First-principles data

Compound; Symmetry; Case; measured; Theory; Remark; Result
ZnTaN2; P4/mmm, tetragonal; -; -; DFT-PBEsol; -; mean atomic volume 10.1 Å3/atom
AgGaGeS4; I-4, tetragonal; -; -; DFT (LDA); -; heat of formation -0.55 eV per atom
Zr2CS MAX phase; -; (10-10)-plane biaxial strain: -1.5%; unstrained Zr2CS (P63/mmc): volume = 15.12 Å³/atom (diffraction); PET-OMat-S (machine-learned potential); -; mean atomic volume 15.2 Å3/atom
cubic InP; F-43m, cubic; uniaxial strain ∥ [110]: +2.4%; unstrained InP (cubic (-43m), F-43m): band gap = 1.35 eV; DFT-r2SCAN; -; calculated lowest direct band-gap energy E_dir 0.883 eV
YHgNS; R-3m; -; -; PET-OMat-S+D3(BJ) (machine-learned potential); -; wavenumber of the lowest-lying optical phonon at the Brillouin zone centre (negative if imaginary) 39.63 cm⁻¹
Cs2NaAlBr3F3; Fmm2, orthorhombic; -; -; MS0; doubtful; direction-averaged hole mass m_h (harmonic mean) 1.142 mₑ
Ca2PSb2; Immm, orthorhombic; -; -; DFT-r2SCAN; -; wavenumber of the lowest-lying optical phonon at the Brillouin zone centre (negative if imaginary) 69.86 cm⁻¹
Zn2HgPI3; Pm, monoclinic; lattice parameters set to Zn2HgAsI3 values; -; TASK; -; calculated bandgap energy 2.57 eV